titanium disulfide in I4$_{1}$/amd was studied in DFT (r2SCAN), where its atomic volume equals 20.1 Å3/atom. In the lab, TiS2 (C2/m) shows a volume of 39.12 Å³/atom (diffraction).
potassium lanthanum sulfide in R$\bar{3}$m (at a pressure of 4.5 GPa) was studied in HSE06@PBE, where its computed VBM–CBM gap equals 3.36 eV. In the lab, KLaS2 (R-3m) shows a band gap of 3.82 eV (doped, band edge in photoluminescence excitation).